Calculations on the (010) surface of BiNbO4 (Pnna) with DFT-r2SCAN yield an E_vac − E_VBM of 5.6 eV.
With band alignment in G0W0 (on r2SCAN's bands), we obtain for the (110) facet of cadmium zinc telluride (Cd3ZnTe4) (I-42m, #121) a G0W0 ionization potential of 6.26 eV and an E_vac − E_CBM (G_0W_0) of 4.25 eV.
With DFT-r2SCAN, we obtain for the (101) facet of tungsten hemiboride (I4/mcm, #140) a work function Φ of 4.4 eV.
With DFT-r2SCAN, we obtain for TiV3O4 (Pm-3m) (no spin) a volume per atom of 9 Å³/atom.
As measured, BaCuSeF (P4/nmm) has a band gap of 3.0 eV (optical measurement). Calculations on BaCuSeF (P4/nmm, #129) with DFT-HSE06 yield a calculated energy band gap of 2.5 eV.
Calculations on strontium indium oxide (Pnma, #62) with DFT-r2SCAN yield a crystallographic density D_x of 6.81 g/cm³, an E_compound − E_competing phases of -65 meV atom⁻¹ and a cohesive energy per atom of 4.79 eV/atom.
With r2SCAN+rVV10, we obtain for yttrium antimonide (Y5Sb3) (P63/mcm, #193) an elongation ratio of the Wulff shape of 1, a Wulff shape flatness of 1.06, an area fraction of the dominant facet family in the Wulff shape of 39 %, a Wulff-averaged surface energy of 1.106 J m-2, a formation energy E_f of 5 nm NPs of -0.881 eV/atom and a particle sphericity from the Wulff construction of 0.96.
Calculations on the (10-12) facet of zirconium titanium silicide (Zr3Ti2Si3) (P63/mcm, #193) with DFT-PBEsol yield a work function Φ of 4.0 eV.
Calculations on aluminium monoselenide (R-3m, #166) with HSE06+D3 yield a calculated energy band gap of 1.6 eV.
Calculations on Gd3Pt5 (P-62m) with r2SCAN+rVV10 yield a shear modulus of elasticity of 40 GPa and a Young's modulus of 109 GPa.
Calculations on Zr4CoPd (P4/mcc) with DFT-r2SCAN yield a magnetic moment of 0.0 μ_B/atom.
With r2SCAN+rVV10, we obtain for the (010) facet of Ge2SeS (Pmc21, #26) a specific surface energy of 0.3 J m-2.
Calculations on potassium bismuth oxide (KBiO2) (C2/c, #15) with DFT-HSE06 yield a calculated energy band gap of 2.7 eV.
Experimentally, ThAl2 (P6/mmm) has a volume of 23.13 Å³/atom (diffraction). Calculations on ThAl2 (P6/mmm) with DFT-r2SCAN yield a volume per atom of 23 Å³/atom.
With DFT-r2SCAN, we obtain for a Co interstitial defect (Co_{i}) in ZnIn2GeN4 (I-42m, #121) a change in cell volume induced by one extra cobalt atom of 20.7 Å³ and a total magnetic moment of the cell with one extra Co atom relative to the pristine cell of 1.99 Bohr magnetons.
Calculations on Ti2AsPo2 (R-3m, #166) with r2SCAN+rVV10 yield a bulk modulus B of 45 GPa.